- Mg3GaN (space group Pm-3m): PBEsol (remark: without LO-TO splitting) highest zone-center phonon 497 cm⁻¹
- Mo3CuAl2 (space group P2/m): PBEsol (remark: without LO-TO splitting) highest zone-center phonon 353 cm⁻¹
- Bi2O2S (space group P-3m1): PBEsol (remark: without LO-TO splitting) highest zone-center phonon 376 cm⁻¹
- Y2VSbO8 (space group I-4m2): PBEsol (remark: without LO-TO splitting) highest zone-center phonon 876 cm⁻¹
- KZnSO4F (space group C2/c): SevenNet-l3i5 (machine-learned potential) (remark: without LO-TO splitting) highest zone-center phonon 1078 cm⁻¹
- Pb2ZnSnTe4 (space group P4mm): PET-OMat-S (machine-learned potential) (remark: without LO-TO splitting) highest zone-center phonon 133 cm⁻¹
- Be4SO3 (space group Amm2), (001)-plane biaxial strain: -2%: PBEsol (remark: without LO-TO splitting) highest zone-center phonon 920 cm⁻¹
- PbTiO3 (space group R3m): r²SCAN (remark: doubtful: two programs disagree under PBEsol; without LO-TO splitting) highest zone-center phonon 585 cm⁻¹; vs lab value: PbTiO3 (tetragonal perovskite, P4mm): highest zone-centre phonon = 626.8 cm⁻¹ (ceramic, 300 K, unpolarised Raman)
- Nb4Ti3Mo2 (space group P-3m1): PBEsol (remark: without LO-TO splitting) highest zone-center phonon 241 cm⁻¹
- Pb4ZnSe2Te3 (space group R3m), using the Pb4CdSe2Te3 cell parameters: MACE-MPA-0 (machine-learned potential) (remark: without LO-TO splitting) highest zone-center phonon 149 cm⁻¹
- Cd2Mg2SSe3 (space group Amm2): CAM-B3LYP (remark: without LO-TO splitting) highest zone-center phonon 305 cm⁻¹
- Ga4TeSeS2 (space group Cm): PET-OMAD-S+D3(BJ) (machine-learned potential) (remark: without LO-TO splitting) highest zone-center phonon 339 cm⁻¹
- Be2SSe (space group P-4m2), at 3 GPa: PBEsol (remark: without LO-TO splitting) highest zone-center phonon 654 cm⁻¹
- LuInO3 (space group P21/m), using the LuYO3 cell parameters: PBEsol (remark: without LO-TO splitting) highest zone-center phonon 578 cm⁻¹
- Sn3Si4C3 (space group R3m): PET-OMat-S (machine-learned potential) (remark: without LO-TO splitting) highest zone-center phonon 811 cm⁻¹
- Zn2GaPN4 (space group I-4): LDA (remark: without LO-TO splitting) highest zone-center phonon 879 cm⁻¹
- ScTi2Al4 (space group I4/mmm): HSE06 (remark: without LO-TO splitting) highest zone-center phonon 397 cm⁻¹
- W2InGaO8 (space group Imm2), at 1.5 GPa: r²SCAN (remark: without LO-TO splitting) highest zone-center phonon 779 cm⁻¹
- Sn2P2TeSe (space group Imm2): PBEsol (remark: without LO-TO splitting) highest zone-center phonon 491 cm⁻¹
- IrIn2 (space group P4/mmm): PBEsol (remark: without LO-TO splitting) highest zone-center phonon 203 cm⁻¹
- Rh2In2Sn (space group P-3m1): PET-OMat-S (machine-learned potential) (remark: without LO-TO splitting) highest zone-center phonon 185 cm⁻¹
- MgY2SiO6 (space group I4/m): SevenNet-0 (machine-learned potential) (remark: without LO-TO splitting) highest zone-center phonon 796 cm⁻¹
- Hf2Nb2Al3 (space group P6/mmm): PBEsol (remark: without LO-TO splitting) highest zone-center phonon 470 cm⁻¹
- RuB (space group P63/mmc): PET-OMAD-S (machine-learned potential) (remark: without LO-TO splitting) highest zone-center phonon 746 cm⁻¹